Relaxed structures from a DFT study of Pt on Hf's site in HfSiO4 (I41/amd)

They can include metastable forms and reference structures, such as a clean host or a free molecule. Learned potentials proposed many of the starting structures, and made any amorphous part.

A periodic cell (Hf15O64PtSi16, charge -3, net moment 1 μB), relaxed in HSE06 with forces of up to 0.35 eV/Å left:
96
Lattice="6.5812 -6.5812 5.9708 6.5812 6.5812 5.9708 -6.5812 -6.5812 5.9708" pbc="T T T"
O -1.228 -1.639 2.678
O 1.228 -1.639 2.678
Si 0 -1.639 3.726
Hf 3.3 1.659 3.725
O 3.311 -2.853 4.141
O 3.309 -0.43 4.142
O 0 -2.861 4.785
O 0 -0.416 4.782
Hf 0 -4.939 5.224
Si 3.283 -1.642 5.234
O -4.495 -4.935 5.625
O -2.082 -4.926 5.643
O 2.082 -4.926 5.642
O 4.495 -4.935 5.624
O 2.082 1.64 5.643
O 4.494 1.655 5.625
O 2.016 -1.641 6.245
O 4.396 -1.645 6.379
Pt 6.582 -1.658 6.626
Si -3.299 -4.926 6.712
Si 3.3 -4.926 6.712
Hf 0 -1.64 6.711
Si 3.3 1.642 6.712
Hf 6.583 4.941 6.712
O 6.582 -3.849 7.04
O 6.581 0.573 7.045
O 0.001 -6.128 7.147
O 0 -3.72 7.097
O 6.581 -6.224 7.193
O 6.581 2.95 7.198
O -3.297 -6.144 7.782
O 3.298 -6.143 7.782
O -3.297 -3.729 7.797
O 3.298 -3.73 7.797
O 3.304 0.445 7.796
O 3.294 2.859 7.782
Hf -3.281 -8.223 8.203
Hf 3.28 -8.223 8.204
Si 0 -4.907 8.207
Si 6.582 -4.95 8.192
Hf 3.34 -1.642 8.209
Si 6.582 1.674 8.193
O -1.224 -8.216 8.554
O 1.225 -8.217 8.553
O -1.209 -1.644 8.614
O 1.21 -1.644 8.613
O 5.205 -1.647 8.952
O 7.959 -1.646 8.953
O -1.239 -4.831 9.236
O 1.239 -4.83 9.235
O 5.372 -4.92 9.287
O 7.791 -4.92 9.287
O 5.372 1.643 9.289
O 7.791 1.643 9.29
Si 0 -8.229 9.657
Hf 3.281 -4.922 9.698
Si 0 -1.645 9.696
Si 6.582 -1.642 9.733
Hf 3.28 1.638 9.697
Hf 9.882 1.639 9.695
O 3.271 -9.434 10.111
O 3.273 -7.011 10.112
O 3.2 -2.877 10.153
O 9.963 -2.877 10.153
O 3.204 -0.407 10.153
O 9.96 -0.407 10.152
O 0 -9.652 10.361
O 0.001 -6.819 10.404
O 0 -2.853 10.78
O 6.582 -2.861 10.845
O 0 -0.437 10.782
O 6.581 -0.419 10.84
Hf 0.001 -11.481 11.185
Si 3.299 -8.223 11.205
Hf 0.001 -4.974 11.188
Hf 6.581 -4.923 11.196
Si 3.269 -1.642 11.187
Si 9.894 -1.642 11.187
O 2.087 -4.927 11.596
O 4.5 -4.942 11.614
O 4.566 -8.222 12.216
O 4.489 -1.642 12.246
O 8.674 -1.642 12.246
O 2.186 -8.226 12.349
O 2.082 -1.641 12.294
O 11.082 -1.641 12.294
Si 3.282 -4.939 12.683
Hf 6.581 -1.641 12.685
O 6.582 -6.144 13.068
O 6.582 -3.736 13.123
O 3.278 -6.137 13.767
O 3.287 -3.721 13.753
Hf 3.242 -8.223 14.178
Si 6.581 -4.96 14.181
O 5.34 -5.053 15.206
O 7.823 -5.053 15.206

A periodic cell (Hf15O64PtSi16, charge +1, net moment 1 μB), relaxed in HSE06 with forces of up to 0.14 eV/Å left:
96
Lattice="6.5812 -6.5812 5.9708 6.5812 6.5812 5.9708 -6.5812 -6.5812 5.9708" pbc="T T T"
O -1.21 -1.643 2.654
O 1.21 -1.643 2.655
Si 0 -1.649 3.729
Hf 3.287 1.636 3.74
O 3.338 -2.858 4.149
O 3.338 -0.439 4.152
O 0 -2.855 4.812
O 0 -0.445 4.812
Hf 0.001 -4.921 5.239
Si 3.39 -1.65 5.232
O -4.505 -4.941 5.642
O -2.079 -4.933 5.647
O 2.08 -4.932 5.647
O 4.506 -4.942 5.641
O 2.086 1.634 5.647
O 4.513 1.651 5.644
O 2.148 -1.653 6.3
O 4.608 -1.64 6.32
Si -3.296 -4.937 6.721
Si 3.297 -4.937 6.72
Hf 0 -1.65 6.688
Si 3.3 1.64 6.723
Hf 6.581 4.965 6.732
O 0.002 -6.141 7.143
O 6.582 -6.085 7.141
O -0.001 -3.714 7.14
O 6.582 0.376 7.12
O 6.582 2.812 7.134
O 6.581 -3.649 7.157
Pt 6.58 -1.643 7.165
O -3.295 -6.147 7.802
O 3.296 -6.147 7.802
O -3.296 -3.723 7.799
O 3.298 -3.723 7.798
O 3.31 0.422 7.793
O 3.297 2.851 7.8
Hf -3.294 -8.23 8.209
Hf 3.293 -8.23 8.209
Si 0.003 -4.931 8.212
Si 6.582 -4.89 8.233
Hf 3.234 -1.647 8.207
Si 6.582 1.606 8.223
O -1.212 -8.23 8.59
O 1.212 -8.231 8.59
O -1.199 -1.642 8.613
O 1.199 -1.642 8.613
O 5.361 -1.645 8.703
O 7.802 -1.645 8.702
O -1.203 -4.933 9.299
O 1.208 -4.924 9.298
O 5.372 -4.913 9.307
O 7.792 -4.913 9.307
O 5.372 1.616 9.296
O 7.791 1.616 9.296
Si 0 -8.336 9.645
Hf 3.294 -4.944 9.709
Si 0 -1.627 9.705
Hf 3.285 1.643 9.707
Hf 9.879 1.643 9.708
Si 6.582 -1.648 9.817
O 3.245 -9.439 10.12
O 3.242 -7.02 10.122
O 3.282 -2.857 10.115
O 9.882 -2.858 10.115
O 3.291 -0.444 10.113
O 9.872 -0.445 10.113
O 0.001 -9.544 10.629
O -0.015 -6.954 10.578
O 6.582 -2.873 10.825
O -0.001 -2.839 10.786
O 0 -0.435 10.796
O 6.582 -0.424 10.824
Hf 0.001 -11.503 11.178
Si 3.191 -8.231 11.202
Hf 6.582 -4.961 11.218
Hf 0.001 -4.862 11.201
Si 3.282 -1.649 11.199
Si 9.881 -1.65 11.199
O 2.068 -4.932 11.616
O 4.496 -4.947 11.618
O 1.971 -8.219 12.288
O 4.432 -8.233 12.271
O 8.663 -1.65 12.265
O 2.069 -1.647 12.276
O 4.5 -1.65 12.265
O 11.094 -1.647 12.276
Si 3.282 -4.942 12.694
Hf 6.582 -1.649 12.716
O 6.582 -6.171 13.089
O 6.581 -3.744 13.123
O 3.272 -6.159 13.764
O 3.284 -3.73 13.771
Hf 3.348 -8.228 14.178
Si 6.582 -4.97 14.183
O 5.361 -5.004 15.243
O 7.802 -5.004 15.243

A periodic cell (Hf15O64PtSi16, charge -1, net moment 1 μB), relaxed in DD-RSH-CAM with forces of up to 0.13 eV/Å left:
96
Lattice="6.5812 -6.5812 5.9708 6.5812 6.5812 5.9708 -6.5812 -6.5812 5.9708" pbc="T T T"
O -1.188 -1.649 2.649
O 1.219 -1.649 2.654
Si 0.016 -1.649 3.724
Hf 3.296 1.648 3.735
O 3.319 -2.851 4.154
O 3.319 -0.446 4.154
O 0.024 -2.857 4.792
O 0.024 -0.44 4.792
Hf 0.001 -4.931 5.243
Si 3.342 -1.649 5.238
O -4.498 -4.919 5.649
O 4.487 -4.938 5.637
O 4.487 1.64 5.637
O -2.087 -4.941 5.654
O 2.085 -4.927 5.651
O 2.085 1.629 5.651
O 2.11 -1.649 6.293
O 4.505 -1.649 6.352
Si -3.297 -4.936 6.723
Si 3.294 -4.931 6.722
Hf 0.022 -1.649 6.712
Si 3.295 1.633 6.721
Hf 6.585 4.932 6.716
O 6.579 -6.098 7.146
O 0.008 -3.724 7.124
O 6.517 -3.677 7.137
Pt 6.449 -1.648 7.12
O 6.517 0.379 7.137
O 6.58 2.8 7.146
O 0 -6.125 7.157
O -3.3 -6.143 7.796
O 3.298 -6.137 7.794
O -3.281 -3.741 7.804
O 3.295 -3.731 7.803
O 3.295 0.433 7.803
O 3.298 2.839 7.794
Hf -3.27 -8.23 8.214
Hf 3.293 -8.23 8.213
Si 0 -4.915 8.218
Si 6.567 -4.893 8.216
Hf 3.256 -1.649 8.232
Si 6.567 1.595 8.216
O -1.197 -8.23 8.595
O 1.222 -8.23 8.601
O -1.203 -1.649 8.629
O 1.193 -1.649 8.633
O 7.77 -1.649 8.699
O 5.239 -1.649 8.926
O -1.216 -4.872 9.271
O 1.216 -4.878 9.271
O 5.374 -4.907 9.307
O 7.779 -4.9 9.287
O 5.374 1.61 9.307
O 7.779 1.602 9.287
Si 0.011 -8.23 9.702
Hf 3.28 -4.941 9.714
Si -0.011 -1.649 9.721
Hf 3.281 1.643 9.714
Hf 9.876 1.635 9.705
Si 6.575 -1.649 9.815
O 3.317 -9.432 10.113
O 3.317 -7.028 10.113
O 3.227 -2.865 10.149
O 9.864 -2.855 10.125
O 3.227 -0.433 10.149
O 9.864 -0.443 10.125
O 0.003 -9.543 10.582
O 0.003 -6.917 10.581
O -0.002 -2.852 10.797
O -0.002 -0.445 10.797
O 6.622 -2.863 10.855
O 6.622 -0.435 10.855
Hf -0.005 -11.46 11.182
Si 3.323 -8.23 11.204
Hf -0.005 -5 11.182
Hf 6.583 -4.948 11.214
Si 3.271 -1.649 11.206
Si 9.876 -1.649 11.194
O 2.083 -4.96 11.62
O 4.494 -4.938 11.625
O 4.574 -8.23 12.241
O 2.198 -8.23 12.324
O 2.082 -1.648 12.295
O 4.493 -1.649 12.261
O 8.682 -1.649 12.279
O 11.081 -1.648 12.271
Si 3.284 -4.943 12.694
Hf 6.593 -1.648 12.744
O 6.589 -6.155 13.095
O 6.581 -3.753 13.128
O 3.301 -6.138 13.774
O 3.282 -3.736 13.767
Hf 3.302 -8.23 14.139
Si 6.581 -4.964 14.189
O 5.365 -5.006 15.242
O 7.798 -5.001 15.242

A periodic cell (Hf15O64PtSi16, charge -3, net moment 1 μB), relaxed in DD-RSH-CAM with forces of up to 0.11 eV/Å left:
96
Lattice="6.5812 -6.5812 5.9708 6.5812 6.5812 5.9708 -6.5812 -6.5812 5.9708" pbc="T T T"
O -1.221 -1.643 2.677
O 1.222 -1.643 2.677
Si 0 -1.642 3.724
Hf 3.298 1.659 3.724
O 3.301 -2.848 4.136
O 3.302 -0.437 4.135
O 0 -2.86 4.776
O 0 -0.424 4.777
Hf 0.001 -4.937 5.225
Si 3.262 -1.642 5.225
O -4.487 -4.933 5.624
O -2.087 -4.925 5.644
O 2.088 -4.925 5.644
O 4.488 -4.933 5.623
O 2.088 1.639 5.644
O 4.488 1.647 5.623
O 2 -1.643 6.227
O 4.361 -1.641 6.37
Si -3.299 -4.926 6.71
Si 3.299 -4.926 6.71
Hf 0.001 -1.642 6.714
Pt 6.582 -1.64 6.696
Si 3.299 1.641 6.71
Hf 6.582 4.941 6.707
O 0 -6.125 7.148
O 6.581 -3.868 7.051
O 0 -3.726 7.102
O 6.581 0.585 7.051
O 6.581 -6.231 7.2
O 6.581 2.948 7.202
O -3.298 -6.138 7.776
O 3.299 -6.137 7.777
O -3.295 -3.736 7.796
O 3.296 -3.737 7.796
O 3.296 0.452 7.796
O 3.301 2.853 7.776
Hf -3.287 -8.224 8.199
Hf 3.287 -8.224 8.198
Si 6.582 -4.966 8.195
Si 0 -4.909 8.204
Hf 3.344 -1.643 8.208
Si 6.582 1.683 8.197
O -1.219 -8.226 8.55
O 1.22 -8.227 8.55
O -1.205 -1.644 8.616
O 1.206 -1.644 8.616
O 5.207 -1.643 8.966
O 7.956 -1.643 8.966
O -1.231 -4.845 9.234
O 1.231 -4.845 9.234
O 5.378 -4.926 9.287
O 7.785 -4.926 9.287
O 5.377 1.642 9.288
O 7.785 1.642 9.288
Si 0 -8.224 9.649
Hf 3.282 -4.922 9.696
Si 0 -1.643 9.695
Si 6.581 -1.642 9.743
Hf 3.279 1.638 9.695
Hf 9.883 1.638 9.694
O 3.281 -9.428 10.106
O 3.281 -7.019 10.105
O 3.207 -2.873 10.155
O 9.957 -2.873 10.155
O 3.207 -0.412 10.154
O 9.957 -0.412 10.154
O 0 -9.603 10.423
O 0 -6.84 10.414
O 6.581 -2.859 10.844
O 0 -2.848 10.774
O 0 -0.438 10.773
O 6.581 -0.425 10.844
Hf 0.001 -11.462 11.185
Si 3.32 -8.223 11.196
Hf 0.001 -4.985 11.184
Hf 6.582 -4.928 11.194
Si 3.269 -1.642 11.186
Si 9.895 -1.642 11.186
O 2.094 -4.935 11.595
O 4.495 -4.943 11.615
O 4.582 -8.224 12.198
O 4.481 -1.642 12.246
O 8.681 -1.642 12.245
O 2.22 -8.222 12.34
O 2.086 -1.642 12.287
O 11.078 -1.642 12.287
Si 3.283 -4.941 12.681
Hf 6.582 -1.644 12.683
O 6.582 -6.141 13.075
O 6.582 -3.744 13.115
O 3.281 -3.728 13.746
O 3.286 -6.129 13.767
Hf 3.237 -8.224 14.178
Si 6.582 -4.957 14.175
O 5.351 -5.017 15.206
O 7.812 -5.017 15.206

A periodic cell (Hf15O64PtSi16, charge +1, net moment 1 μB), relaxed in DD-RSH-CAM with forces of up to 0.17 eV/Å left:
96
Lattice="6.5812 -6.5812 5.9708 6.5812 6.5812 5.9708 -6.5812 -6.5812 5.9708" pbc="T T T"
O -1.201 -1.641 2.655
O 1.201 -1.642 2.655
Si 0 -1.649 3.73
Hf 3.288 1.638 3.739
O 3.339 -2.849 4.152
O 3.343 -0.447 4.154
O 0 -2.85 4.809
O 0 -0.452 4.812
Hf 0.001 -4.919 5.242
Si 3.391 -1.65 5.237
O -4.499 -4.939 5.645
O -2.086 -4.934 5.648
O 2.087 -4.933 5.648
O 4.5 -4.939 5.644
O 2.096 1.633 5.648
O 4.51 1.651 5.647
O 2.152 -1.651 6.299
O 4.603 -1.638 6.32
Si -3.295 -4.936 6.721
Si 3.297 -4.935 6.72
Hf 0 -1.65 6.689
Si 3.302 1.64 6.723
Hf 6.581 4.971 6.733
O 0.003 -6.134 7.149
O 6.582 -6.075 7.142
O -0.001 -3.719 7.138
O 6.581 0.359 7.133
O 6.582 2.797 7.136
O 6.581 -3.645 7.179
Pt 6.579 -1.654 7.19
O -3.294 -6.14 7.801
O 3.295 -6.14 7.8
O -3.296 -3.73 7.798
O 3.299 -3.729 7.797
O 3.309 0.43 7.792
O 3.301 2.844 7.799
Hf -3.299 -8.231 8.208
Hf 3.298 -8.231 8.207
Si 0.003 -4.926 8.212
Si 6.582 -4.89 8.237
Hf 3.232 -1.647 8.199
Si 6.582 1.594 8.22
O -1.208 -8.242 8.581
O 1.209 -8.246 8.581
O -1.194 -1.64 8.615
O 1.194 -1.639 8.615
O 5.374 -1.646 8.707
O 7.788 -1.647 8.706
O -1.193 -4.929 9.3
O 1.199 -4.916 9.298
O 5.379 -4.915 9.309
O 7.785 -4.915 9.309
O 5.38 1.61 9.293
O 7.784 1.61 9.293
Si 0 -8.363 9.623
Hf 3.293 -4.942 9.709
Si 0 -1.621 9.703
Hf 3.283 1.644 9.708
Hf 9.881 1.644 9.709
Si 6.582 -1.649 9.825
O 3.244 -9.43 10.122
O 3.236 -7.028 10.124
O 3.281 -2.849 10.115
O 9.883 -2.849 10.114
O 3.29 -0.45 10.112
O 9.873 -0.451 10.111
O -0.021 -6.955 10.54
O 0.002 -9.535 10.633
O 6.582 -2.867 10.828
O -0.001 -2.826 10.784
O 0 -0.437 10.793
O 6.582 -0.431 10.828
Hf 0.001 -11.498 11.179
Si 3.19 -8.23 11.206
Hf 6.582 -4.964 11.222
Hf 0.001 -4.84 11.206
Si 3.281 -1.648 11.196
Si 9.883 -1.648 11.195
O 2.072 -4.933 11.618
O 4.486 -4.948 11.619
O 1.974 -8.215 12.286
O 4.428 -8.232 12.27
O 2.075 -1.645 12.272
O 4.491 -1.648 12.262
O 8.673 -1.649 12.261
O 11.088 -1.645 12.272
Si 3.28 -4.942 12.693
Hf 6.583 -1.652 12.713
O 6.581 -6.166 13.091
O 6.581 -3.754 13.121
O 3.273 -6.151 13.763
O 3.281 -3.737 13.77
Hf 3.349 -8.228 14.17
Si 6.582 -4.971 14.181
O 5.37 -4.999 15.242
O 7.794 -5 15.242

A periodic cell (Hf15O64PtSi16, charge -1, net moment 1 μB), relaxed in HSE06 with forces of up to 0.13 eV/Å left:
96
Lattice="6.5812 -6.5812 5.9708 6.5812 6.5812 5.9708 -6.5812 -6.5812 5.9708" pbc="T T T"
O -1.212 -1.663 2.668
O 1.219 -1.663 2.668
Si 0.004 -1.657 3.738
Hf 3.294 1.655 3.722
O 3.338 -2.854 4.145
O 3.333 -0.432 4.13
O 0.003 -2.869 4.807
O 0.003 -0.444 4.811
Hf 0.003 -4.956 5.219
Si 3.345 -1.635 5.22
O -4.496 -4.941 5.63
O -2.076 -4.928 5.636
O 2.083 -4.929 5.636
O 4.503 -4.942 5.63
O 2.088 1.638 5.637
O 4.51 1.636 5.631
O 2.127 -1.644 6.284
O 4.566 -1.598 6.309
Pt 6.584 -1.55 6.331
Si -3.291 -4.93 6.711
Si 3.298 -4.93 6.711
Hf 0.005 -1.649 6.713
Si 3.302 1.64 6.712
Hf 6.585 4.921 6.725
O 0.004 -6.147 7.145
O 6.585 -3.793 7.078
O 0.004 -3.723 7.107
O 6.585 0.419 7.078
O 6.585 2.835 7.142
O 6.585 -6.197 7.158
O -3.287 -6.147 7.782
O 3.293 -6.147 7.782
O -3.305 -3.722 7.787
O 3.311 -3.722 7.787
O 3.294 0.439 7.798
O 3.306 2.857 7.785
Hf -3.294 -8.228 8.194
Hf 3.3 -8.228 8.193
Si 0.004 -4.917 8.201
Si 6.585 -4.938 8.196
Hf 3.35 -1.643 8.224
Si 6.585 1.59 8.195
O -1.218 -8.263 8.55
O 1.225 -8.263 8.551
O -1.208 -1.646 8.605
O 1.215 -1.646 8.606
O 5.262 -1.646 8.824
O 7.907 -1.646 8.823
O -1.219 -4.872 9.26
O 1.226 -4.873 9.26
O 5.375 -4.945 9.288
O 7.795 -4.945 9.288
O 5.375 1.616 9.28
O 7.795 1.616 9.28
Si 0.003 -8.224 9.596
Hf 3.296 -4.925 9.691
Si 6.585 -1.653 9.699
Si 0.003 -1.638 9.683
Hf 3.289 1.639 9.699
Hf 9.881 1.64 9.7
O 3.251 -9.435 10.116
O 3.255 -7.014 10.1
O 3.226 -2.87 10.135
O 9.944 -2.871 10.135
O 3.221 -0.42 10.134
O 9.949 -0.42 10.134
O 0.003 -6.89 10.502
O 0.004 -9.45 10.678
O 6.585 -2.869 10.805
O 0.003 -2.844 10.778
O 0.003 -0.437 10.778
O 6.585 -0.439 10.81
Hf 0.003 -11.531 11.225
Si 3.243 -8.217 11.19
Hf 0.002 -4.904 11.178
Hf 6.585 -4.933 11.188
Si 3.268 -1.645 11.187
Si 9.901 -1.645 11.187
O 2.078 -4.945 11.601
O 4.5 -4.944 11.608
O 4.488 -1.645 12.248
O 8.681 -1.645 12.247
O 2.023 -8.179 12.28
O 4.462 -8.225 12.255
O 2.072 -1.65 12.286
O 11.098 -1.65 12.285
Hf 6.585 -1.654 12.635
Si 3.286 -4.941 12.683
O 6.585 -6.152 13.097
O 6.585 -3.737 13.097
O 3.294 -6.142 13.768
O 3.282 -3.725 13.755
Hf 3.237 -8.224 14.196
Si 6.585 -4.943 14.179
O 5.371 -4.939 15.249
O 7.799 -4.939 15.25

A periodic cell (Hf15O64PtSi16, charge -1, net moment 1 μB), relaxed in DD-RSH-CAM with forces of up to 0.21 eV/Å left:
96
Lattice="6.5812 -6.5812 5.9708 6.5812 6.5812 5.9708 -6.5812 -6.5812 5.9708" pbc="T T T"
O -1.213 -1.671 2.671
O 1.206 -1.671 2.671
Si -0.003 -1.663 3.738
Hf 3.288 1.656 3.723
O 3.33 -2.846 4.149
O 3.321 -0.435 4.126
O -0.004 -2.865 4.808
O -0.004 -0.458 4.812
Hf -0.003 -4.958 5.221
Si 3.338 -1.629 5.215
O -4.494 -4.947 5.631
O -2.09 -4.928 5.637
O 2.083 -4.929 5.638
O 4.487 -4.948 5.632
O 2.089 1.638 5.639
O 4.498 1.639 5.634
O 2.132 -1.644 6.285
O 4.554 -1.575 6.297
Pt 6.577 -1.504 6.307
Si -3.297 -4.93 6.711
Si 3.29 -4.93 6.711
Hf -0.002 -1.649 6.718
Si 3.295 1.642 6.712
Hf 6.578 4.912 6.723
O -0.003 -6.141 7.145
O 6.578 -3.843 7.082
O -0.004 -3.727 7.108
O 6.578 0.428 7.085
O 6.578 2.821 7.142
O 6.578 -6.219 7.166
O -3.293 -6.139 7.781
O 3.286 -6.14 7.781
O -3.317 -3.728 7.784
O 3.31 -3.727 7.784
O 3.288 0.448 7.796
O 3.301 2.851 7.782
Hf -3.299 -8.23 8.196
Hf 3.292 -8.23 8.194
Si 6.578 -4.967 8.202
Si -0.003 -4.916 8.198
Hf 3.35 -1.64 8.228
Si 6.578 1.592 8.201
O -1.219 -8.272 8.55
O 1.212 -8.272 8.551
O -1.208 -1.644 8.609
O 1.2 -1.645 8.609
O 5.265 -1.647 8.821
O 7.89 -1.647 8.821
O 5.375 -4.962 9.293
O 7.78 -4.961 9.292
O -1.219 -4.868 9.254
O 1.212 -4.868 9.255
O 5.373 1.615 9.281
O 7.783 1.615 9.281
Si -0.004 -8.223 9.589
Hf 3.286 -4.923 9.692
Si 6.578 -1.657 9.7
Si -0.004 -1.634 9.685
Hf 3.277 1.641 9.698
Hf 9.878 1.642 9.699
O 3.245 -9.428 10.119
O 3.254 -7.016 10.096
O 3.226 -2.864 10.135
O 9.93 -2.864 10.135
O 3.22 -0.426 10.136
O 9.936 -0.426 10.136
O -0.003 -6.886 10.478
O -0.003 -9.409 10.712
O 6.578 -2.864 10.805
O -0.004 -2.838 10.774
O 6.578 -0.452 10.812
O -0.004 -0.44 10.776
Hf -0.003 -11.523 11.234
Si 3.236 -8.211 11.185
Hf -0.004 -4.901 11.168
Hf 6.578 -4.938 11.195
Si 3.262 -1.646 11.186
Si 9.894 -1.646 11.185
O 2.076 -4.943 11.604
O 4.485 -4.944 11.609
O 4.473 -1.644 12.246
O 8.682 -1.644 12.245
O 2.021 -8.156 12.268
O 4.442 -8.225 12.256
O 2.072 -1.653 12.283
O 11.084 -1.653 12.282
Hf 6.577 -1.659 12.639
Si 3.279 -4.939 12.682
O 6.577 -6.148 13.105
O 6.578 -3.745 13.095
O 3.286 -6.133 13.767
O 3.273 -3.73 13.753
Hf 3.224 -8.221 14.2
Si 6.578 -4.94 14.179
O 5.372 -4.928 15.25
O 7.783 -4.928 15.25

A periodic cell (Hf15O64PtSi16), relaxed in HSE06 with forces of up to 0.29 eV/Å left:
96
Lattice="6.5812 -6.5812 5.9708 6.5812 6.5812 5.9708 -6.5812 -6.5812 5.9708" pbc="T T T"
O -1.217 -1.649 2.646
O 1.217 -1.649 2.647
Si 0 -1.649 3.717
Hf 3.299 1.639 3.734
O 3.332 -2.861 4.149
O 3.332 -0.437 4.149
O 0 -2.855 4.809
O 0 -0.443 4.809
Hf -0.001 -4.918 5.245
Si 3.384 -1.649 5.236
O -4.506 -4.941 5.632
O -2.08 -4.932 5.646
O 2.081 -4.932 5.645
O 4.506 -4.94 5.631
O 2.081 1.634 5.645
O 4.506 1.642 5.631
O 2.132 -1.648 6.301
O 4.583 -1.648 6.345
Si -3.301 -4.936 6.72
Si 3.301 -4.935 6.72
Hf -0.001 -1.649 6.684
Si 3.301 1.637 6.72
Hf 6.583 4.933 6.712
O 0.001 -6.131 7.144
O 6.581 -6.102 7.136
O 0 -3.706 7.109
O 6.581 2.804 7.136
O 6.581 -3.657 7.159
Pt 6.583 -1.65 7.171
O 6.582 0.359 7.158
O -3.298 -6.148 7.805
O 3.298 -6.147 7.805
O -3.312 -3.717 7.798
O 3.312 -3.718 7.798
O 3.312 0.42 7.798
O 3.298 2.849 7.805
Hf -3.277 -8.23 8.213
Hf 3.277 -8.23 8.217
Si 0 -4.909 8.211
Si 6.581 -4.909 8.231
Hf 3.232 -1.649 8.203
Si 6.582 1.611 8.23
O -1.213 -8.231 8.593
O 1.213 -8.231 8.593
O -1.202 -1.649 8.607
O 1.202 -1.649 8.607
O 7.802 -1.65 8.713
O 5.361 -1.649 8.713
O -1.228 -4.862 9.267
O 1.228 -4.862 9.266
O 5.368 -4.916 9.311
O 7.795 -4.916 9.312
O 5.368 1.618 9.31
O 7.795 1.618 9.312
Si 0 -8.231 9.711
Hf 3.282 -4.942 9.709
Si 0 -1.649 9.713
Hf 3.282 1.644 9.71
Hf 9.881 1.644 9.706
Si 6.581 -1.649 9.836
O 3.25 -9.442 10.12
O 3.249 -7.017 10.12
O 3.294 -2.857 10.11
O 9.87 -2.857 10.11
O 3.295 -0.441 10.109
O 9.869 -0.442 10.11
O 0 -9.558 10.59
O 0 -6.902 10.589
O 0 -2.86 10.794
O 6.581 -2.878 10.842
O -0.001 -0.439 10.794
O 6.582 -0.42 10.841
Hf 0.001 -11.471 11.162
Si 3.197 -8.23 11.206
Hf 0.001 -4.99 11.161
Hf 6.58 -4.961 11.216
Si 3.287 -1.649 11.199
Si 9.876 -1.649 11.2
O 2.075 -4.939 11.603
O 4.501 -4.948 11.617
O 1.998 -8.229 12.315
O 4.449 -8.229 12.271
O 2.076 -1.649 12.28
O 4.506 -1.649 12.274
O 8.658 -1.649 12.274
O 11.087 -1.649 12.281
Si 3.28 -4.944 12.692
Hf 6.58 -1.649 12.764
O 6.582 -6.173 13.08
O 6.582 -3.749 13.115
O 3.269 -6.162 13.769
O 3.283 -3.731 13.776
Hf 3.349 -8.23 14.171
Si 6.581 -4.97 14.182
O 5.353 -5.017 15.238
O 7.81 -5.017 15.237

A periodic cell (Hf15O64PtSi16, charge -1, atomic moments summing to 1 μB), relaxed in HSE06 with forces of up to 0.16 eV/Å left:
96
Lattice="6.5812 -6.5812 5.9708 6.5812 6.5812 5.9708 -6.5812 -6.5812 5.9708" pbc="T T T"
O -1.205 -1.649 2.649
O 1.223 -1.649 2.653
Si 0.009 -1.649 3.727
Hf 3.297 1.648 3.736
O 3.315 -2.861 4.148
O 3.316 -0.436 4.148
O 0.014 -2.867 4.801
O 0.014 -0.431 4.801
Hf 0.002 -4.935 5.241
Si 3.335 -1.648 5.237
O -4.506 -4.923 5.641
O -2.078 -4.938 5.647
O 2.078 -4.928 5.646
O 4.5 -4.936 5.633
O 2.078 1.631 5.646
O 4.5 1.638 5.633
O 2.09 -1.648 6.295
O 4.501 -1.648 6.365
Si -3.297 -4.935 6.723
Si 3.297 -4.932 6.723
Hf 0.012 -1.648 6.709
Si 3.296 1.634 6.723
Hf 6.584 4.933 6.722
O 6.58 -6.11 7.146
O 0.004 -3.716 7.115
O 6.543 -3.673 7.12
Pt 6.503 -1.649 7.096
O 6.543 0.375 7.12
O 6.58 2.812 7.147
O 0 -6.135 7.153
O -3.298 -6.151 7.803
O 3.299 -6.147 7.803
O -3.286 -3.728 7.81
O 3.298 -3.722 7.809
O 3.298 0.425 7.809
O 3.299 2.85 7.803
Hf -3.274 -8.23 8.214
Hf 3.286 -8.23 8.216
Si 0 -4.914 8.218
Si 6.573 -4.893 8.219
Hf 3.26 -1.648 8.227
Si 6.573 1.595 8.219
O -1.209 -8.231 8.587
O 1.223 -8.23 8.592
O -1.209 -1.649 8.622
O 1.201 -1.649 8.622
O 7.819 -1.649 8.743
O 5.249 -1.649 8.885
O -1.228 -4.867 9.274
O 1.229 -4.872 9.273
O 5.366 -4.901 9.31
O 7.793 -4.898 9.297
O 5.366 1.604 9.309
O 7.793 1.6 9.297
Si 0.006 -8.23 9.703
Hf 3.281 -4.939 9.713
Si -0.006 -1.649 9.72
Hf 3.28 1.641 9.712
Hf 9.879 1.636 9.706
Si 6.578 -1.649 9.81
O 3.298 -9.441 10.113
O 3.298 -7.018 10.112
O 3.232 -2.872 10.141
O 9.884 -2.865 10.125
O 3.232 -0.425 10.141
O 9.883 -0.433 10.125
O 0 -9.56 10.577
O 0 -6.901 10.576
O 0 -2.861 10.804
O 0 -0.437 10.804
O 6.608 -2.873 10.86
O 6.608 -0.425 10.86
Hf -0.002 -11.464 11.174
Si 3.293 -8.23 11.208
Hf -0.002 -4.997 11.175
Hf 6.583 -4.944 11.213
Si 3.272 -1.649 11.206
Si 9.881 -1.649 11.199
O 2.075 -4.956 11.612
O 4.503 -4.941 11.618
O 2.149 -8.23 12.336
O 4.551 -8.23 12.254
O 2.074 -1.649 12.302
O 4.502 -1.649 12.268
O 8.671 -1.649 12.283
O 11.091 -1.649 12.286
Si 3.284 -4.944 12.694
Hf 6.589 -1.649 12.738
O 6.586 -6.163 13.085
O 6.581 -3.744 13.123
O 3.295 -6.151 13.78
O 3.283 -3.728 13.774
Hf 3.304 -8.23 14.157
Si 6.582 -4.965 14.189
O 5.354 -5.011 15.245
O 7.81 -5.007 15.243
